* TaS2, sheet, +3% biaxial strain in its plane: DFT-r2SCAN calculated electronic band gap 0.00 eV
* Cs₂S (P6₃/mmc, no. 194): B3LYP calculated electronic band gap 3.89 eV
* Ge₂SiN₄ (I4̄2d, no. 122): DFT-r2SCAN calculated electronic band gap 3.13 eV
* vacancy-ordered double perovskite Cs₂TeCl₆: GW (G0W0@PBE) calculated electronic band gap 4.23 eV [measured: optical gap = 2.51 eV (powder, optical absorption edge)]
* MnCuHg₂ (P4/mmm, no. 123): DFT (LDA) calculated electronic band gap 0.00 eV
* GeSi₂O₆ (C222, no. 21), at 6 GPa: DFT (LDA) calculated electronic band gap 4.45 eV
* Si₃Ge₂Sn (P3m1, no. 156), +2.4% biaxial strain in the (0001) plane: PBEsol0 calculated electronic band gap 1.00 eV
* Li2HfMoO6 (R3), -1.6% biaxial strain in the (0001) plane: DFT-HSE06 calculated electronic band gap 4.47 eV
* orthorhombic BaBr₂ (Pnma, no. 62): HSE06@PBE calculated electronic band gap 5.34 eV
* CoAl₇ (Pmmm, no. 47), +0.5% biaxial strain in the (001) plane: DFT-PBE calculated electronic band gap 0.00 eV
* PtO₂, 2D form, -1.6% biaxial strain in its plane: HSE06@PBE calculated electronic band gap 3.46 eV
* BN (P6̄m2, no. 187), started as P-6m2: PBE0@PBE calculated electronic band gap 6.36 eV [measured: optical gap = 6.04 eV (deep-UV cryogenic micro-photoluminescence of the exciton)]
* K2SeBr6 (Fm-3m), at 2 GPa: HSE06@PBE (remark: doubtful: the step to a band edge, which was taken from another method's bands, may not hold here) calculated electronic band gap 2.06 eV
* AgAuS (Cmcm, no. 63): optB88-vdW (remark: doubtful: it relaxed to a cell whose proportions differ from the given one's by over 8%) calculated electronic band gap 0.27 eV
* Hg₆S₅Se (C2/m, no. 12): AM05 calculated electronic band gap 0.00 eV
* Al6As2PSb3 (Cm), +2.25% shear strain between [100] and [010]: HSE06@PBE calculated electronic band gap 0.99 eV